Simulation summary

Ta3ZrW2 (P4/mmm); optB88-vdW; volume 18.1 Å³ per atom
tetragonal LiCa2AlO4 (I-42m, no. 121); DD-r2SCANH; theoretical smallest direct gap 7.222 eV
MnGaGe (P4/nmm), -2.4% uniaxial strain along [100]; MACE-MPA-0 (machine-learned potential) (remark: without LO-TO splitting); highest zone-center phonon frequency 215 cm⁻¹
rhombohedral LiAg2BiCl6 (R3, no. 146); DFT (LDA) (remark: doubtful: it includes the strain energy of another functional's geometry); formation energy -1.04 eV per atom
tetragonal Pt5Au (P4/mmm, no. 123), +1.2% biaxial strain in the (001) plane; DFT-HSE06; density of states within about 0.2 eV of the Fermi level 1.033 states/eV per atom; energy relative to the unstrained cell 2.437 meV/atom; mean in-plane stress, positive in tension 0.799 GPa
TiAl2 (Cmmm), +2.25% shear strain between [100] and [001]; DFT-PBEsol (remark: without LO-TO splitting); highest zone-center phonon frequency 366 cm⁻¹
monoclinic InGa3P2Bi2 (Pm, no. 6); DFT-PBEsol; formation energy -0.03 eV per atom
orthorhombic TaRuAgCu (Pmmm, no. 47); HISS; density of states within about 0.2 eV of the Fermi level 0.548 states/eV per atom; mean Fermi velocity 4.011 10⁵ m/s
wurtzite-derived zinc silicon nitride; DFT-r2SCAN; longest distance from N to its first shell of neighbours 1.751 Å
monoclinic MgHg2S3 (Cc, no. 9), +3.6% uniaxial strain along [010], other dimensions held; DFT-r2SCAN (remark: without LO-TO splitting); highest zone-center phonon frequency 323 cm⁻¹
Zr2V2CN3 (Cmmm); PET-OMat-S (machine-learned potential); formation energy -1.18 eV per atom
tetragonal Sc2TiAlN (P4/mmm, no. 123); DFT-PBEsol; density of states within about 0.2 eV of the Fermi level 0.647 states/eV per atom; shear modulus (Hill average) 94.36 GPa; Young's modulus (Hill average) 228.6 GPa; elastic constant C11 263.1 GPa; elastic constant C12 40.96 GPa; elastic constant C13 75.98 GPa
tetragonal AgGa3As2Te2 (P-4m2, no. 115); DFT-PBEsol; bulk modulus 57 GPa
tetragonal TaFeRh2 (P4/mmm, no. 123), on the lattice of TaRuRh2; PBEsol+SOC; net magnetic moment 0.46 μB per atom
monoclinic Ba2Ag5SbSe5S (Cm, no. 8); r2SCAN+rVV10; volume 25.0 Å³ per atom
hexagonal PdNi5 (P-6m2, no. 187); revTPSS; density of states within about 0.2 eV of the Fermi level 1.960 states/eV per atom; spin polarisation near the Fermi level -81.72 %; largest spin moment on one atom 0.737 μB
trigonal PdAuNiSn (P3m1, no. 156); DFT (LDA); volume 17.2 Å³ per atom
HfSeTe (P3m1); optB88-vdW; volume 28.6 Å³ per atom
cubic YInF6 (Fm-3m, no. 225); RS-DDH; theoretical smallest direct gap 11.40 eV
rhombohedral KNbO3 (R3m); DFT-PBEsol (remark: without LO-TO splitting); highest zone-center phonon frequency 566 cm⁻¹ [lab value: highest zone-centre phonon = 600 cm⁻¹ (A1(TO) frequency)]
monoclinic BaSrSn2Te4 (P2/m, no. 10); HISS+SOC; theoretical smallest direct gap 1.658 eV
orthorhombic YPt2Au3 (Imm2, no. 44); DFT-PBEsol; theoretical band gap 0.00 eV
Ba2MgS2Cl2 (I4/mmm); rev-vdW-DF2; hole mass (harmonic mean over directions) 0.772 m_e
rhombohedral LiGaH (R-3m, no. 166); WC; theoretical band gap 0.36 eV
CaLaRu2Sn2 (P4mm), +1.5% biaxial strain in the (001) plane; DFT-PBEsol; volume 24.2 Å³ per atom
KGaSnSeS3 (P1); DFT-r2SCAN; theoretical band gap 2.39 eV
OsSi4Sb4 (P1); PET-OMAD-S (machine-learned potential) (remark: without LO-TO splitting); highest zone-center phonon frequency 408 cm⁻¹
hexagonal LuIr (P6_3/mmc, no. 194); PET-OMat-S (machine-learned potential) (remark: without LO-TO splitting); highest zone-center phonon frequency 162 cm⁻¹
rhombohedral Ba2PdCuAl6 (R-3m, no. 166); DFT-HSE06; theoretical band gap 0.00 eV
trigonal HfPt2S4Se2 (P-3m1, no. 164), on the lattice of HfSn2S4Se2; HSE12s; theoretical smallest direct gap 1.802 eV
triclinic BaCu2TiO3Se (P1, no. 1); rev-vdW-DF2 (remark: doubtful); mean electron effective mass 1.89 electron masses
triclinic Hf3STe3Se2 (P1, no. 1); r2SCAN+D3(BJ); formation energy -1.31 eV per atom